Simulation summary

In3SbS2Se4 (Cm), under uniaxial strain of +0.5% in the [100] direction
functional: LDA
calculated min. direct gap: 0.558 eV

InCl (Cmcm)
functional: HSE06@PBE
calculated min. direct gap: 1.524 eV

CrSe2 (P63/mmc), -1% biaxial strain in the (0001) plane
functional: GW (G0W0 from PBE)
calculated min. direct gap: 1.032 eV
lab value: CrSe2 (1H (trigonal prismatic) monolayer, P63/mmc): band gap 0.75 eV (monolayer, film, nanostructure, scanning tunneling spectroscopy)

Ga2InAlO6 (R3)
functional: HSE03
calculated min. direct gap: 3.869 eV

YLuO3 (R32)
functional: HSE06
calculated min. direct gap: 6.071 eV

CaMg2PBi (P3m1)
functional: PBEsol
calculated min. direct gap: 0.629 eV

Ga3AlO6 (R3), -1.2% uniaxial strain along [1-100]
functional: optB88-vdW
calculated min. direct gap: 3.532 eV
lab value: Al0.5Ga1.5O3 (alloy, monoclinic beta, C2/m): band gap 5.15 eV (film, XPS energy loss onset)

AlB2N3 (P3m1)
functional: GW (G0W0 from PBE)
calculated min. direct gap: 6.458 eV